DFT results

YCoAl5 (#123), neutral Al-on-Co antisite defect, 28-atom cell, from the pure elements; SevenNet-0 (machine-learned potential); energy of formation 2.3 eV
InAl2GaP2Sb2 (P1); PBEsol; harmonic average of the effective mass of holes over crystal directions 0.176 m_e; GH 34.01 GPa; E_VRH 86.62 GPa; highest zone-center phonon frequency of the computed cell 422.9 cm-1; mixing energy relative to InGa3P2Sb2 and InAl3P2Sb2 in the C2 structure 2.455 meV atom⁻¹; ν (Hill average) 0.274
HfZrPd2Ge2 (Pmn21); PBEsol; computed Eg 0.0 eV
YSc2In3N6 (#123), neutral vacancy on the Y sublattice, 48-atom cell; LDA (remark: doubtful); net μ_spin per cell 0.000 Bohr magnetons; largest local spin magnetic moment μ_spin 0.000 Bohr magnetons
CdHg4Te5 (#119); PET-OMAD-S+D3(BJ) (machine-learned potential) (remark: without LO-TO splitting); highest-frequency Γ mode without LO–TO splitting 157 cm-1; vs expt.: Hg0.8Cd0.2Te (alloy, F-43m): highest zone-centre phonon = 151.5 cm⁻¹ (film, 300 K, far-infrared reflectivity)
Ti4GaSn (P-6m2); r2SCAN; ΔEf -0.4 eV per atom
CuMn4GaSe8 (#119), neutral vacancy on the Mn sublattice, 28-atom cell; PBEsol+DMFT; largest long-lived d-shell local moment in the paramagnetic state 3.852 Bohr magnetons; max. d-shell μ_inst 3.985 Bohr magnetons
In5Te2SeS2 (11-20) (#166), 6.2 Å film; HSE06; computed Eg 0.0 eV